First-principles data

tetragonal CdPb$_{2}$SSe$_{2}$ [I4mm, No. 107], under biaxial strain of +1.6% in the (001) plane; DFT-r2SCAN; V/N: 27.3 Å³ per atom
hexagonal NbS$_{2}$ (niobium disulfide) [P6$_{3}$/mmc, No. 194], -2% uniaxial deformation along [11$\bar{2}$0]; HSE06+D3(BJ); V/N: 17.4 Å³ per atom
monoclinic Co$_{2}$PtSi$_{3}$Ti$_{3}$ [Cm, No. 8]; DFT-r2SCAN; V/N: 14.7 Å³ per atom
Cs2NaFeF6 [Fm-3m]; TPSS; V/N: 17.2 Å³ per atom; vs experimental value: volume 16.68 Å³/atom (diffraction)